Within DFT (r2SCAN), Ba3Sr3As2PBr3 (Cm) (+2.4% biaxial strain in the (010) plane) is found to have a unit-cell edge length a of 8.222 Å, a unit-cell parameter b of 13.71 Å, a lattice constant c of 8.302 Å, a density of 4.118 g/cm³, an average nearest-neighbour interatomic distance of 3.182 Å and a shortest Ba nearest-neighbour distance of 3.166 Å.
monoclinic CoPt₂Cu (C2/m) was studied in DFT (r2SCAN), where its magnetization M equals 0.59 μB/atom.
Within MACE-MPA-0 (machine-learned potential), trigonal InAl₃P₃As (P3m1) is found to have an average volume per atom of 22.8 Å³/atom.
Within rigid-ion Morse (force field), tetragonal Li₂O (dilithium oxide) (P4₂/mnm) (initial structure: P42/mnm) is found to have a relative total energy (Fm3̄m phase taken as zero) of 111.1 meV per atom.
Bi4Al3GaO12 (P-1) (on the lattice of Y4Al3GaO12) was studied in hybrid DFT (HSE06), where its calculated band-gap energy equals 3.81 eV.
Within DFT-LDA, hexagonal InScO₃ (P6₃/mmc) (in the unit cell of InGaO₃) is found to have a B0 of 268 GPa.
Within MS0, AgLaCu (P4/nmm) is found to have an average volume per atom of 22.2 Å³/atom.
Within DFT (PBEsol), Sr3Sc2Cu2O5Te2 (I4/mmm) is found to have a hole effective mass (harmonic mean over directions) of 0.568 m₀.
Within DFT (PBEsol), tetragonal ZrGeO₄ (zirconium orthogermanate) (I4̄m2) is found to have an average volume per atom of 12.4 Å³/atom. Experimentally, ZrGeO4 (I41/a) has a volume of 10.41 Å³/atom (diffraction).
orthorhombic SnGe₅C₂ (Cmm2) (at 8 GPa) was studied in GFN1-xTB (tight binding) (remark: doubtful: it relaxed to a cell whose proportions differ from the given one's by over 8%; without LO-TO splitting), where its maximum zone-center phonon frequency (no LO-TO splitting) equals 658 1/cm.
TiFe2Co2Au (Imm2) (-1% biaxial strain in the (001) plane) was studied in DFT-LDA (remark: doubtful), where its magnetization M equals 1.02 μB/atom.
tetragonal MoAu₂Ag (P4/mmm) was studied in MACE-MPA-0 (machine-learned potential), where its Hill-averaged shear modulus GH equals 42.85 GPa, its Hill-averaged Young's modulus equals 117.3 GPa, its elastic constant C11 equals 230.1 GPa, its elastic constant C12 equals 113.7 GPa, its elastic constant C13 equals 123.0 GPa and its elastic constant C33 equals 174.5 GPa.